Cd3S2Se (#71)
functional: HSE06
V/N: 21.2 Å³ per atom

Ga2PN (#156)
functional: MS-PBEl
density of electronic states g(E) within roughly 0.2 eV on either side of the Fermi level: 0.068 states/eV per atom

RuMoVTiN2 (#5)
functional: HSE06
calculated band-gap energy: 0.00 eV

open-framework silicon (Si24) (#63), (010) biaxial strain, ε∥ = +1%, ε⊥ = 0
functional: GFN1-xTB (tight binding)
remark: without LO-TO splitting
highest optical phonon frequency at Γ: 457 cm⁻¹
experiment: unstrained Si (diamond cubic, Fd-3m): highest zone-centre phonon = 520 cm⁻¹ (single crystal, micro-Raman)

barium lead tin oxide (Ba2PbSnO6) (#12)
functional: mTASK
remark: doubtful
reciprocal of the direction-averaged inverse hole effective mass: 0.694 m0

Mg-Zr-Ni compound MgZrNi2 (#225), shear strain of +2.25% between the [001] and [110] directions
functional: GGA-PBEsol
density of electronic states g(E) within roughly 0.2 eV on either side of the Fermi level: 0.709 states/eV per atom
mean carrier speed at the Fermi energy: 4.533 10⁵ m/s
E_strain: 1.695 meV atom⁻¹
shear component of the stress tensor: 1.574 GPa

Ca-Lu compound CaLu3 (#187)
functional: AM05
density of electronic states g(E) within roughly 0.2 eV on either side of the Fermi level: 1.620 states/eV per atom
mean carrier speed at the Fermi energy: 1.455 10⁵ m/s

tungsten aluminum oxide (WAlO4) (#14)
functional: SCAN
remark: doubtful: it includes the strain energy of another functional's geometry
structural energy difference relative to the C2/m form: 150.8 meV atom⁻¹

Hg2MgTeSSe (#4)
functional: r²SCAN
transverse sound velocity vt of the polycrystalline aggregate: 1.525 km s⁻¹
Debye temperature from elastic wave velocities: 166.3 K

Hf-Pt-Cu compound HfPt2Cu (#123)
functional: HSE06
formation energy per atom: -0.85 eV per atom

ordered Mg0.25Zn0.75Te0.75Se0.25 (#38)
functional: SevenNet-l3i5 (machine-learned potential)
bulk modulus B: 42 GPa

orthorhombic ZnSiN2 (Pna21), +1% biaxial strain in the (001) plane, other dimensions held
functional: r2SCAN+D3(BJ)
static k value: 9.5

Pd-Pb compound Pd5Pb (#155)
functional: PET-OMat-S (machine-learned potential)
polycrystalline shear modulus in the Voigt-Reuss-Hill approximation: 29.37 GPa
Young's modulus E in the Hill approximation: 82.19 GPa
C11: 180.3 GPa
C12: 131.1 GPa
C13: 97.56 GPa
C33: 208.9 GPa

Rb4PdPtSe4 (C2/m)
functional: WC
remark: doubtful: it includes the strain energy of another functional's geometry
ΔE_mix vs. Immm Rb2PdSe2 and Immm Rb2PtSe2: 1.545 meV atom⁻¹

iridium bismuth sulfide (IrBiS) (#29)
functional: r²SCAN
formation energy per atom: -0.34 eV per atom

Ag2GaAlS4 (I-4)
functional: r²SCAN
formation energy per atom: -0.79 eV per atom

Y-Rh-Pd compound Y2RhPd (#225)
functional: LDA+SOC
remark: doubtful: it includes the strain energy of another functional's geometry
formation energy per atom: -0.82 eV per atom

TiSiC2 (#160)
functional: PBEsol+DMFT
largest local d moment surviving at long times in the paramagnet: 0.003 μ_B
largest instantaneous d-shell magnetic moment: 1.463 μ_B

yttrium silver gallium sulfide (YAg2GaS4) (#82)
functional: r2SCAN+D3(BJ)-ATM
electron effective mass: 0.31 m0

ordered In0.75Ga0.25Se (#160), biaxially strained by +3% in the (0001) plane
functional: r2SCAN+D3(BJ)-ATM
E_strain: 13.43 meV atom⁻¹
average in-plane normal stress (+ tensile, − compressive): 2.407 GPa

ordered In0.8Al0.2P (#119)
functional: r²SCAN
lowest optical phonon frequency at Γ (imaginary shown as negative): 56.96 cm⁻¹
average κL at room temperature: 32.11 W/m·K
κph(300 K) perpendicular to the c axis: 36.51 W/m·K
isotropic average of the lattice thermal conductivity tensor at room temperature in the absence of isotopic disorder: 32.23 W/m·K

TaNbMn (Imma)
functional: LDA
remark: doubtful: it includes the strain energy of another functional's geometry
formation energy per atom: 0.08 eV per atom

chromium aluminum sulfide (CrAlS3) (#36)
functional: HSE06
calculated band-gap energy: 2.10 eV

HfRh2Cu (P4/mmm)
functional: r²SCAN
remark: without LO-TO splitting
highest optical phonon frequency at Γ: 215 cm⁻¹